{"compound": "CeVO4", "space_group": "I41/amd", "method": "optB86b-vdW", "formation energy [eV/atom]": -3.12}
{"compound": "monoclinic GeP", "space_group": "C2/m", "method": "PBE+D3", "formation energy [eV/atom]": -0.02, "experiment": "formation enthalpy = -24.37 kJ/mol, or -0.1263 eV/atom (298 K, dissociation pressure)"}
{"compound": "SrBi2O6", "space_group": "P-31m", "method": "r²SCAN+rVV10, corrected for spin-orbit coupling", "formation energy [eV/atom]": -1.45}
{"compound": "indium phosphide", "method": "HSE06", "formation energy [eV/atom]": -0.35, "experiment": "formation enthalpy = -88.7 kJ/mol (298 K)"}
{"compound": "MgCu2-type Pt2Nd", "method": "vdW-DF3-opt2", "formation energy [eV/atom]": -1.07, "experiment": "formation enthalpy = -1.015 eV/atom (powder, direct synthesis calorimetry)"}
{"compound": "Cu3SbSe3", "space_group": "Pnma", "method": "vdW-DF-cx", "formation energy [eV/atom]": -0.10, "experiment": "formation enthalpy = -164 kJ/mol, or -0.2428 eV/atom (298 K, EMF)"}
{"compound": "lithium molybdate", "space_group": "R-3", "method": "r2SCAN", "formation energy [eV/atom]": -2.32, "experiment": "formation enthalpy = -1521 kJ/mol (hexagonal)"}
{"compound": "In3Ru", "space_group": "P4_2/mnm", "method": "HSE06+D3", "formation energy [eV/atom]": -0.27}
{"compound": "Cu3KS2", "space_group": "C2/m", "method": "r²SCAN0", "formation energy [eV/atom]": -0.70}
{"compound": "InHg7S6Cl5", "space_group": "P-1", "method": "r2SCAN", "formation energy [eV/atom]": -0.60}
{"compound": "eskolaite (chromia)", "method": "r²SCAN0", "formation energy [eV/atom]": -2.61, "experiment": "formation enthalpy = -1139.7 kJ/mol (298 K)"}
{"compound": "orthorhombic Ag8SiS6", "method": "r²SCAN0", "formation energy [eV/atom]": -0.39}